InGaAsSb (P3m1) was studied in PBEsol, where its average volume per atom equals 28 Å³/atom.
Within vdW-DF-C09, SnSi2CGe2 (P3m1) is found to have a density of electronic states g(E) within roughly 0.2 eV on either side of the Fermi level of 0.275 states/eV per atom.
Sr2HfMnO6 (P4/mmm) (+1.5% uniaxial strain along [100]) was studied in PBE (remark: not the ground state; doubtful), where its density of electronic states g(E) within roughly 0.2 eV on either side of the Fermi level equals 0.164 states/eV per atom and its spin polarization near the Fermi level equals 81.46 %.
ZnB2CSi (Pmn21) (at 1.5 GPa) was studied in PBEsol, where its average volume per atom equals 12 Å³/atom.
Within PET-OMat-S (machine-learned potential), hcp metallic silver is found to have an average volume per atom of 18 Å³/atom. Measurements on it find a volume of 17.81 Å³/atom (diffraction).
Al4P2AsSb (Pmm2) (at 4 GPa) was studied in PBEsol, where its average volume per atom equals 22 Å³/atom.
α-manganese monotelluride (biaxial ε_∥ = -3%, (0001) plane) was studied in PBE (remark: doubtful), where its average volume per atom equals 23 Å³/atom. In experiments on unstrained MnTe (P63/mmc), the volume is 24.89 Å³/atom (diffraction).
YInN2 (P4/mmm) was studied in PBEsol, where its C33 equals 301.0 GPa and its C44 equals 107.8 GPa.
sulvanite Cu3NbS4 (P-43m) was studied in r²SCAN, where its density equals 4.146 g/cc, its mean nearest-neighbour distance equals 2.326 Å, its unit-cell parameter a equals 5.484 Å and its avg. NN distance at the Nb site (4 neighbors) equals 2.309 Å. As measured, Cu3NbS4 (P-43m) has a = 5.5 Å (X-ray diffraction).
Cd7S6Se (R3m) (biaxial ε_∥ = -0.5%, (0001) plane) was studied in Stillinger-Weber (force field), where its average volume per atom equals 25 Å³/atom.
CoMnAs2 (Pmn21) (at p = 12 GPa) was studied in PBE, where its longest Co–X distance (X = first-shell neighbor) equals 2.832 Å and its volume change equals -7.120 %.
Within r²SCAN, CuNiSn (I4/mmm) (remark: doubtful: it includes the strain energy of another functional's geometry) is found to have a formation enthalpy of -0.1 eV/atom.
Within HSE06, Ba2ZrTiO6 (P4mm) is found to have a computed E_g (direct) of 3.990 eV.
C3GeSi6 (R3m) was studied in PBEsol, where its formation enthalpy equals 0.3 eV/atom.
hexagonal close-packed elemental magnesium (at p = 1.5 GPa) was studied in r²SCAN, where its volume change equals -3.422 %.
Within SevenNet-l3i5 (machine-learned potential), Sn4Si3C (P3m1) is found to have a formation enthalpy of 0.5 eV/atom.